Simulation summary

Calculations on MgCdZn2O4 (P3m1, trigonal) (+2.25% equibiaxial strain in (0001)) with PBE+D4 yield a calculated smallest direct gap of 0.224 eV.
Calculations on a sheet of CuAlTe2 (+3% uniaxial strain in its plane, at right angles to a shortest lattice vector) with HSEsol yield a calculated smallest direct gap of 1.675 eV.
Calculations on ZnSiN2 (P3m1, trigonal) (+3.6% equibiaxial strain in (0001)) with GW (G0W0@PBE) yield a calculated smallest direct gap of 1.183 eV.
With PBE+D3, we obtain for CdI2-type SnSe2 a calculated smallest direct gap of 0.795 eV. Experiment gives it a smallest direct gap of 1.97 eV (CdI2 type, single crystal, 77 K, allowed direct transitions, optical absorption edge).
With PBEsol, we obtain for an atomically thin sheet of Sb2Se3 a calculated smallest direct gap of 0.781 eV.
With PBE0@PBE, we obtain for PbGe3Si2N8 (Pm) (-2.4% uniaxial strain along [010]) a calculated smallest direct gap of 3.042 eV.
With HSE06@PBE, we obtain for a sheet of MoS2 (on the lattice of MoSe2) a calculated smallest direct gap of 1.821 eV.
Calculations on marcasite FeS2 (+1.5% equibiaxial strain in (001)) with HSE06 yield a calculated smallest direct gap of 2.723 eV.
With HSE06, we obtain for NaBiF6 (Fm-3m, cubic) (in the NaSbF6 lattice) a calculated smallest direct gap of 5.070 eV.
With AM05, we obtain for Na3Ag2Cl5 (C2/m, monoclinic) (+1.5% [001] uniaxial strain) a calculated smallest direct gap of 2.866 eV.
Calculations on WMoO6 (P4cc, tetragonal) (+2% equibiaxial strain in (110)) with HSE06@PBE yield a calculated smallest direct gap of 1.589 eV.
Calculations on an atomically thin sheet of W3MoS7Te (+1.2% equibiaxial in-plane strain) with PBE yield a calculated smallest direct gap of 1.502 eV.
With HSE06@PBE, we obtain for LiNbO3 (R-3c, rhombohedral) a calculated smallest direct gap of 3.483 eV. When LiNbO3 (R3c) is measured, the smallest direct gap is 4.3 eV (single crystal, 298 K, direct transition).
Calculations on LaYO3 (P3m1) (at 5 GPa) with TASK yield a calculated smallest direct gap of 5.862 eV.
Calculations on hexagonal BN (at 2 GPa) with HSE06@PBE yield a calculated smallest direct gap of 4.604 eV. Measurements on BN (hexagonal (layered), P63/mmc) find a smallest direct gap of 6.42 eV (film, 300 K, photocurrent excitation spectroscopy).
Calculations on zircon (ZrSiO4) (+1.5% equibiaxial strain in (100)) with r2SCAN yield a calculated smallest direct gap of 5.355 eV.
Calculations on an atomically thin sheet of Sb2SeTe2 with LDA yield a calculated smallest direct gap of 0.837 eV.
Calculations on Ba2SrTi3O9 (P4mm, tetragonal) with HSE06 yield a calculated smallest direct gap of 3.547 eV.
Calculations on Pb2ZrTiO6 (Pmm2, orthorhombic) (+1% equibiaxial strain in (010)) with r2SCAN yield a calculated smallest direct gap of 2.752 eV.
Calculations on In3AlO6 (R3, rhombohedral) (-1% equibiaxial strain in (10-10)) with PBE yield a calculated smallest direct gap of 2.103 eV.
With r2SCAN, we obtain for BaClI (F-43m) a calculated smallest direct gap of 5.080 eV.
Calculations on ZrSnS2Se2 (P3m1, trigonal) with PBE0 yield a calculated smallest direct gap of 2.289 eV.
Calculations on GeSi3C4 (P3m1, trigonal) (-0.5% equibiaxial strain in (0001)) with PBE yield a calculated smallest direct gap of 3.363 eV.
Calculations on Cu3NbSe2S2 (Cmm2) with r2SCAN yield a calculated smallest direct gap of 2.079 eV.